Calculations on cubic Ti2Pt (Fm-3m) with MACE-MPA-0 (machine-learned potential) yield an incompressibility of 112 GPa. With DFT (PBE), we obtain for orthorhombic TiSrSi2 (Pmc2_1) (at 4 GPa) a DOS near E_F (about ±0.2 eV) of 0.816 states/eV per atom. Calculations on trigonal Hg6SeS2Te3 (P31m) with PET-OMAD-S+D3(BJ) (machine-learned potential) yield a volume per atom of 29.4 Å3/atom. Calculations on trigonal ordered Cd0.5Mg0.5Te (P3m1) with DFT (r2SCAN) yield an electron effective mass m* of 0.15 m_e. With DFT (PBEsol), we obtain for monoclinic TaSbS5 (Pm) (remark: doubtful: the gap is so narrow that the bands may be inverted) a hole eff. mass (directional harmonic avg.) of 1.641 m_e. Calculations on CdSn2O3 (C2/m) (-2.4% uniaxial strain along [010]) with DFT (r2SCAN) yield a hole eff. mass (directional harmonic avg.) of 1.458 m_e, a strain-induced change in total energy of 5.092 meV atom⁻¹ and a stress along the uniaxial loading direction (positive for tension) of -3.869 GPa. Calculations on hexagonal Co6Nb6TaC8 (P6/m) with DFT (PBE) yield a volume per atom of 11.3 Å3/atom. With DFT (PBEsol), we obtain for tetragonal PtIrNa8O8 (P4/m) (+3.6% uniaxial strain along [110], other dimensions held) a strain-induced change in total energy of 4.170 meV atom⁻¹ and a stress along the uniaxial loading direction (positive for tension) of 2.773 GPa. Calculations on ErNbMo4 (F-43m) with DFT (PBEsol) yield a DOS near E_F (about ±0.2 eV) of 3.190 states/eV per atom, a DOS spin polarization near E_F of -82.24 % and a highest spin moment of any atom of 2.616 μ_B. Calculations on orthorhombic CoSc3C4 (Immm) (-1% biaxial strain in the (001) plane) with DFT (PBE) yield a lattice parameter along the a axis of 3.392 Å, a unit cell dimension b of 4.294 Å, a c lattice constant of 12.02 Å, a D_calc of 4.585 g/cm³, a nearest-neighbor distance averaged over all atoms of 1.863 Å and a smallest first-neighbour distance of cobalt of 2.057 Å. Experimentally, CoSc3C4 (high-temperature orthorhombic, Immm) has a = 3.395, b = 4.375, c = 11.997 Å (single crystal, 300 K, single-crystal X-ray diffraction, on the paper's own axes). Calculations on orthorhombic Hf2PbCaO6 (Amm2) with DFT (PBEsol) yield a lattice parameter along the a axis of 4.085 Å, a unit cell dimension b of 8.047 Å, a c lattice constant of 8.135 Å, a D_calc of 8.697 g/cm³ and a nearest-neighbor distance averaged over all atoms of 2.120 Å. Calculations on MnGa2O4 (Fd-3m) with DFT (PBEsol) (remark: doubtful) yield a hole eff. mass (directional harmonic avg.) of 3.744 m_e. Calculations on BeMg3S3Se (R3m) with RPBE yield a volume per atom of 22.7 Å3/atom. Calculations on cubic GaTiLa2S6 (Fm-3m) with rSCAN yield a calculated E_gap of 0.00 eV. With DFT-LDA, we obtain for monoclinic Al4Ga3YN8 (Cm) an electron effective mass m* of 0.26 m_e. Calculations on monoclinic ordered InP0.375As0.625 (Pm) (Pm order with 33% unlike pairs) with MACE-MPA-0 (machine-learned potential) yield a volume per atom of 28.5 Å3/atom.